Computed values

GGA-PBE run on tetragonal ordered GaP0.8As0.2 (I-4m2, tetragonal) finished: calculated min. direct gap = 1.231 eV [experiment: GaP0.8As0.2 (alloy, F-43m): smallest direct gap 2.44 eV (polycrystal, 1e+17 carriers per cm³, 300 K, electroreflectance)]
GW (G₀W₀@LDA) run on rhombohedral TiBaO3 finished: calculated min. direct gap = 4.324 eV [experiment: TiBaO3 (tetragonal, P4mm): smallest direct gap 3.05 eV (single crystal, 298 K, from k^2 extrapolation, optical absorption edge)]
HSE run on GeSi3 (P-4m2) finished: calculated min. direct gap = 1.278 eV
PBE0@PBE run on wurtzite SiC finished: calculated min. direct gap = 5.685 eV [experiment: SiC (3C, F-43m): smallest direct gap 6.0 eV (298 K)]
HSE06@PBE run on monoclinic Si2CO6 (C2, monoclinic), at 6 GPa finished: calculated min. direct gap = 9.009 eV
r²SCAN run on monoclinic ordered In0.875Al0.125N (Pm, monoclinic), -0.5% biaxial strain in the (001) plane finished: calculated min. direct gap = 0.355 eV
HSE run on Sb2Se2Te, sheet, +1.5% biaxial strain in its plane finished: calculated min. direct gap = 1.300 eV
WC run on alpha-SnO, +2.4% biaxial strain in the (001) plane, other dimensions held finished: calculated min. direct gap = 1.818 eV [experiment: unstrained SnO (P4/nmm): smallest direct gap 2.27 eV]
PBE0 run on wurtzite InSb finished: calculated min. direct gap = 1.218 eV [experiment: InSb (zincblende, F-43m): band gap 0.18 eV (298 K)]
HSE06@PBE run on monoclinic BAl5P6 (Cm, monoclinic) finished: calculated min. direct gap = 2.000 eV
HSE run on trigonal ordered MoSe1.5Te0.5 (P3m1, trigonal), -1.2% uniaxial strain along [11-20] finished: calculated min. direct gap = 1.589 eV [experiment: MoSe1.5Te0.5 (alloy, P63/mmc): optical gap 1.42 eV (1 layer, photoluminescence peak)]
PBE0 run on rhombohedral ordered PbS0.75Se0.25 (R-3m, rhombohedral), -2.4% uniaxial strain along [0001] finished: calculated min. direct gap = 1.418 eV
HSE06@PBE run on rhombohedral GaLiNCl (R3m, rhombohedral) finished: calculated min. direct gap = 3.650 eV
r²SCAN run on trigonal CSi3O8 (P3, trigonal) finished: calculated min. direct gap = 6.426 eV
GGA-PBEsol run on W3S5Te, two-dimensional crystal finished: calculated min. direct gap = 1.813 eV
HSE06@PBE run on rhombohedral HfZnO3 (R3c, rhombohedral) finished: calculated min. direct gap = 5.440 eV